First-principles data

Task: estimate the r²SCAN+D4 result for alpha-LiH2N [I-4] (-4.5% biaxial strain in the (110) plane).
Answer: lowest optical phonon frequency at Γ (imaginary shown as negative) 70.81 cm⁻¹, average electronic part of the relative permittivity 2.675 and mean long-wavelength refractive index 1.635

Q: What does PBEsol give for alpha-quartz-type carbon dioxide (at 10 gigapascals) (remark: doubtful)?
A: The CBM effective mass is 1.06 m₀.

Task: estimate the PBEsol result for anticotunnite sodium sulphide.
Answer: average volume per atom 21 Å³ per atom
In the lab, Na2S (Fm-3m) shows a volume of 23.39 Å³/atom (diffraction).

Q: What does PBEsol give for CsCl-type LiAg [Pm-3m]?
A: The enthalpy of formation is -0.2 eV atom⁻¹.

Q: What does PBE give for TaNb3VN5 (tantalum niobium vanadium nitride) [Cm, monoclinic] (-1.2% biaxial strain parallel to (001))?
A: The calculated band-gap energy is 0.0 eV.

Task: estimate the SevenNet-l3i5 (machine-learned potential) result for HgSeTeZn [R3m, rhombohedral].
Answer: average volume per atom 30 Å³ per atom

Task: estimate the PBEsol result for M′-neodymium tantalate (-2% biaxial strain parallel to (010)).
Answer: max. atomic spin moment m_s 2.806 μB and direction-averaged in-plane stress σ_ip (positive for tension) -6.384 GPa

Q: What does LDA give for GaCI [P-3m1]?
A: The electronic density of states near the Fermi level (within about 0.2 eV) is 0.311 states/eV per atom.

Task: estimate the PBE+D3(BJ) result for Na2CuBr3 [P-3m1].
Answer: calculated direct band gap 1.762 eV

Task: estimate the LAK result for ZrNbO4 (zirconium niobium oxide) [P-4m2, tetragonal] (remark: doubtful: it includes the strain energy of another functional's geometry).
Answer: enthalpy of formation -3.1 eV atom⁻¹

Task: estimate the BLYP result for the Ni-Au-Sn compound Ni2AuSn [Fm-3m, cubic].
Answer: enthalpy of formation 0.0 eV atom⁻¹

Q: What does PBE give for Al2As2InP [Imm2, orthorhombic]?
A: The CBM effective mass is 0.09 m₀.

Task: estimate the PET-OMat-S (machine-learned potential) result for the Li-Pt compound LiPt [P-6m2, hexagonal].
Answer: average volume per atom 14 Å³ per atom
In experiments on it, the volume is 13.62 Å³/atom (diffraction).

Q: What does PBEsol+D3 give for MgZnO2 [I41/amd] (+1% uniaxial strain along [100], other dimensions held)?
A: The calculated direct band gap is 3.173 eV.
Measurements on MgZnO2 (alloy, P63mc) find a band gap of 4.5 eV (film).

Task: estimate the rSCAN result for NaCrO2 [C2/m].
Answer: CBM effective mass 1.16 m₀

Task: estimate the PBEsol result for BGaNSb [P-6m2, hexagonal] (remark: doubtful).
Answer: electronic density of states near the Fermi level (within about 0.2 eV) 0.023 states/eV per atom

Q: What does PBEsol give for Co3Ge2SiTi3 [P-6, hexagonal] (+1.5% biaxial strain parallel to (10-10))?
A: The unit-cell edge length c is 3.785 angstrom, the crystallographic density D_x is 6.841 g/cc, the average nearest-neighbor distance is 2.408 angstrom, the shortest bond length from Si to its first coordination sphere is 2.284 angstrom, the longest Si–neighbour distance in the first coordination sphere is 2.591 angstrom and the strain along the (10-10) plane normal is -1.256 %.

Q: What does AM05 give for WC-type niobium mononitride (remark: doubtful)?
A: The Drude plasma frequency for light polarized along c is 1.428 eV.
Experimentally, NbN (Fm-3m) has a plasma energy of 8.89 eV (film, Drude-Lorentz fit to a published dielectric function).

Q: What does MACE-MPA-0 (machine-learned potential) give for CsCa4AsO3 [P-6m2]?
A: The average volume per atom is 26 Å³ per atom.

Q: What does GLLB-SC give for CuAu-ordered AlGaN2 [P-4m2, tetragonal] (-0.5% biaxial strain parallel to (110))?
A: The calculated direct band gap is 4.302 eV.

Task: estimate the PBEsol+D3 result for ClPSi [P1, triclinic] (uniaxial strain ε = +0.8% along [001]).
Answer: calculated direct band gap 0.846 eV

Task: estimate the PBEsol result for the Mn-Co-Pt-Ni compound MnCoPt3Ni3 [P-4m2, tetragonal] (-2.25% (001) biaxial strain, out-of-plane dimension fixed).
Answer: magnetization M 0.0 Bohr magnetons per atom

Q: What does LDA give for the Na-Pt compound Na2Pt [P63/mmc, hexagonal] (+1.5% (10-10) biaxial strain, out-of-plane dimension fixed)?
A: The E_strain is 2.267 meV/atom and the direction-averaged in-plane stress σ_ip (positive for tension) is 1.214 GPa.

Q: What does revTPSS give for CFeO2Sr [P4/mmm, tetragonal]?
A: The magnetization M is 0.3 Bohr magnetons per atom.

Task: estimate the PET-OMAD-S (machine-learned potential) result for InGaS3 (indium gallium sulfide) [R3c, rhombohedral].
Answer: average volume per atom 20 Å³ per atom

Q: What does r²SCAN give for a two-dimensional crystal of SeTe3W2 (+3% in-plane uniaxial strain perpendicular to the shortest lattice vector)?
A: The lowest optical phonon frequency at Γ (imaginary shown as negative) is 73.12 cm⁻¹.

Q: What does r²SCAN give for TaNb5N6 (tantalum niobium nitride) [Imm2, orthorhombic] (-3% axial strain along [001] at fixed cross-section)?
A: The average nearest-neighbor distance is 2.195 angstrom, the shortest bond length from Ta to its first coordination sphere is 2.185 angstrom and the longest Ta–neighbour distance in the first coordination sphere is 2.211 angstrom.

Q: What does PBEsol give for Al2AsSb [R3m, rhombohedral]?
A: The compression modulus is 61 GPa.

Task: estimate the PBE+D3(BJ) result for CdZnSSe [P3m1] (on the lattice of HgZnSSe).
Answer: lowest optical phonon frequency at Γ (imaginary shown as negative) 38.89 cm⁻¹

Q: What does LDA give for thallium gallium telluride [I4/mcm, tetragonal]?
A: The calculated direct band gap is 0.453 eV.

Q: What does PBE give for Hf2ZrV2Se10 (hafnium zirconium vanadium selenide) [R3m, rhombohedral]?
A: The magnetization M is 0.3 Bohr magnetons per atom.

Q: What does PBEsol give for a two-dimensional crystal of GaSbSeTe2 (remark: doubtful)?
A: The E_vac − E_VBM is 4.6 eV.